Simulation summary

Q: What does LDA give for ordered In₀.₇₅Ga₀.₂₅Sb in P-43m?
A: The V/N is 32.3 A^3/atom.

Task: estimate the HSE12s result for La3Y2LuSe3S3 in Cm.
Answer: theoretical electronic band gap 0.00 eV

As measured, InSb (F-43m) has a density of 5.775 g/cm³ (298 K).
Task: estimate the PBEsol result for indium antimonide (InSb) in R-3m.
Answer: ρ_calc 7.145 g/cm^3, mean distance to the closest neighbouring atom 3.018 Å, unit-cell edge length a 4.261 Å, c 10.49 Å and average distance from the In site to its 3 nearest neighbors 3.018 Å

Task: estimate the SevenNet-l3i5 (machine-learned potential) result for BaBrHO in P6₃mc.
Answer: V/N 24.7 A^3/atom

Q: What does HSE12s+SOC give for Ta2Se3 in P21/m (+2.4% biaxial strain in the (100) plane, other dimensions held)?
A: The density of electronic states g(E) within roughly 0.2 eV on either side of the Fermi level is 0.291 states/eV per atom.

Task: estimate the r2SCAN result for Ca₄N₄Ru in P-1.
Answer: V/N 15.2 A^3/atom

Q: What does PBEsol give for ordered In₀.₂Ga₀.₈Sb in I-4?
A: The V/N is 29.7 A^3/atom.

Q: What does HSE06 give for AcNaSe₄Sr₂ in P2/m?
A: The E_form is -2.08 eV/atom.

Task: estimate the r2SCAN result for Al2GaPO7 in Cm.
Answer: highest zone-center phonon frequency of the computed cell 1179 cm^-1 and alloy formation enthalpy from the R3m parent compounds Al₃PO₇ and Ga₃PO₇ 2.172 meV per atom

Experiment gives Gd2O2S (P-3m1) a formation enthalpy of -1744 kJ/mol (powder, average of compiled experimental values).
Task: estimate the SevenNet-0 (machine-learned potential) result for hexagonal Gd2O2S in P-3m1.
Answer: E_form -3.17 eV/atom

Q: What does LDA give for Ge₃PbTi₈ in Imm2 (at 5 GPa)?
A: The density of electronic states g(E) within roughly 0.4 eV on either side of the Fermi level is 0.841 states/eV per atom.

Task: estimate the MACE-MPA-0 (machine-learned potential) result for As₅PTa₆ in P-62m (remark: without LO-TO splitting).
Answer: ω_max(Γ) 292 cm^-1

Q: What does PBEsol give for V3Te in Pm-3m (remark: without LO-TO splitting)?
A: The ω_max(Γ) is 281 cm^-1.

Q: What does HSE06 give for BaSSe₃Sr₅Te₂ in Cm (-2.4% uniaxial strain along [100])?
A: The unit-cell edge length a is 19.41 Å, the lattice constant b is 4.556 Å, the c is 9.120 Å, the ρ_calc is 4.634 g/cm^3, the mean distance to the closest neighbouring atom is 3.123 Å and the shortest center-to-vertex distance in the Ba coordination polyhedron is 3.183 Å.

Q: What does HSE03 give for PbZnSnS3 in P3m1?
A: The theoretical electronic band gap is 0.00 eV.

Task: estimate the HISS result for ScSr₂ in R-3m.
Answer: single-crystal elastic constant C13 10.48 GPa, single-crystal elastic constant C33 30.94 GPa, single-crystal elastic constant C44 6.99 GPa, νH 0.327, polycrystalline longitudinal elastic wave velocity vl 3.049 km/s and transverse sound velocity vt of the polycrystalline aggregate 1.547 km/s

Task: estimate the HSE06 result for BeCu₂S₃SeSn in P1 (at 10 GPa).
Answer: V/N 17.4 A^3/atom

Task: estimate the r2SCAN result for Ba2RuZnO6 in Fm-3m (+1% uniaxial strain along [111]) (remark: not the ground state; without LO-TO splitting).
Answer: ω_max(Γ) 711 cm^-1

Task: estimate the r2SCAN+D3(BJ)-ATM result for BeZn2S3 in Imm2 (at 9 GPa).
Answer: low-frequency dielectric constant 7.5

Q: What does PET-OMat-S (machine-learned potential) give for Ga₂HgS₂Se₂ in C2?
A: The frequency of the lowest Γ-point optical mode (negative values denote imaginary frequencies) is 46.50 cm^-1.

Q: What does PBEsol give for ordered Zn₀.₂₅Cd₀.₇₅S₀.₂₅Te₀.₇₅ in P3m1?
A: The K0 is 44 GPa.

Task: estimate the PBEsol result for Ba₂InSr in P4/mmm.
Answer: V/N 46.3 A^3/atom

Q: What does PET-MAD-S 1.6 (machine-learned potential) give for ordered Hg₀.₅Mg₀.₅Se₀.₇₅Te₀.₂₅ in P-4m2 (+1.6% biaxial strain in the (100) plane, other dimensions held)?
A: The frequency of the lowest Γ-point optical mode (negative values denote imaginary frequencies) is 19.46 cm^-1.

Task: estimate the r2SCAN result for ordered Ba₀.₅Sr₀.₅NiO₃ in Fm-3m.
Answer: highest zone-center phonon frequency of the computed cell 435.6 cm^-1 and max. atomic spin moment ms 1.007 μB